rhombohedral InGaO₃ in R3c, #161 by GW (G0W0@PBE) -> calculated band gap 3.12 eV; vs measured: InGaO3 (β-Ga2O3 type, C2/m): band gap 3.3 eV (approximate)
LuAu3Al7 in R-3c, -0.5% uniaxial strain along [11-20] by GGA-PBE -> calculated band gap 0.00 eV
monoclinic ordered W₀.₅Mo₀.₅Se₁.₇₅Te₀.₂₅ in Pm, #6, +2% biaxial strain parallel to (001), zero out-of-plane strain by GFN1-xTB (tight binding) -> calculated band gap 0.76 eV
cubic Li3Bi in Fm-3m by HSE06+D3(BJ) -> calculated band gap 0.81 eV; vs measured: band gap 0.7 eV (thermal gap)
hexagonal YMn₆Sn₆ in P6/mmm, #191, using the ZrMn₆Sn₆ cell parameters by r²SCAN -> calculated band gap 0.00 eV
rhombohedral Ni₃Fe in R-3m, #166 by PW91 -> calculated band gap 0.00 eV
tetragonal GaHF₂ in P4/mmm, #123 by PBE0 -> calculated band gap 3.41 eV
rhombohedral AlGaO₃ in R-3, #148, +3% biaxial strain parallel to (0001), zero out-of-plane strain by HSE06@PBE -> calculated band gap 5.00 eV; vs measured: AlGaO3 (alloy, R-3c): band gap 6.45 eV (film, XPS energy-loss onset)
trigonal TaWS₄ in P-3m1, #164, ε_biax = -2.4% in the (0001) plane by GGA-PBE -> calculated band gap 0.00 eV
WGeSi in C2/m, -1.2% biaxial strain in the (010) plane by r²SCAN -> calculated band gap 0.00 eV
tetragonal ordered Sr₀.₅Ca₀.₅SnO₃ in P4/mmm, #123 by PW91 -> calculated band gap 1.22 eV
rhombohedral Li₇TaSe₆ in R3, #146 by HSE06@PBE -> calculated band gap 1.68 eV
HAlO₂, 2D sheet by revPBE -> calculated band gap 4.75 eV
trigonal ordered AlAs₀.₅Sb₀.₅ in P3m1, #156 by GW (G0W0@LDA) -> calculated band gap 0.67 eV
cubic AlAs, pressure: 4 GPa by GW (G0W0@PBEsol) -> calculated band gap 1.95 eV; vs measured: AlAs (cubic, F-43m) at ambient pressure: band gap 2.16 eV (indirect)
monoclinic ScCu₂InO₄ in C2/m, #12, ε_biax = -1.5% in the (001) plane by AM05 -> calculated band gap 1.25 eV
ruarsite (RuAsS) in P2₁/c, #14 by PW91 -> calculated band gap 0.98 eV; vs measured: optical gap 1.2 eV (arsenopyrite type, 298 K, approximate, diffuse reflectance)
Rh2NiCu in Cm, -0.75% uniaxial strain along [100] by optB88-vdW -> calculated band gap 0.00 eV
trigonal Zn₆SSe₃Te₂ in P3m1, #156, pressure: 1.5 GPa by GLLB-SC -> calculated band gap 0.93 eV
rhombohedral Sc₂Y₂AlN₅ in R3m, #160, pressure: 15 GPa by r²SCAN -> calculated band gap 0.35 eV
MgI₂, 2D sheet by HSE06@PBE -> calculated band gap 4.61 eV
trigonal Al₃B₅N₈ in P3m1, #156 by rVV10 -> calculated band gap 0.00 eV
orthorhombic Nb₂CAs in Pmc2₁, #26, pressure: 4.5 GPa by optB88-vdW -> calculated band gap 0.00 eV; vs measured: Nb2CAs (MAX phase, P63/mmc) at ambient pressure: band gap 0 eV (a metal, no gap)
tetragonal MgScTe₂I in I-4m2, #119 by GGA-PBEsol -> calculated band gap 0.82 eV